r2SCAN predicts that Al3AsGaSb3 in No. 6 has a cell volume per atom of 27.6 A^3/atom.
In the lab, Rh (Fm-3m) shows a volume of 13.75 Å³/atom (diffraction). PBE gives face-centered cubic Rh a cell volume per atom of 14.2 A^3/atom.
PBEsol predicts that GaIn2P3 in No. 119 has a cell volume per atom of 23.5 A^3/atom.
PET-OMat-S (machine-learned potential) predicts that GeSb2Te4 in No. 166 has a cell volume per atom of 30.0 A^3/atom.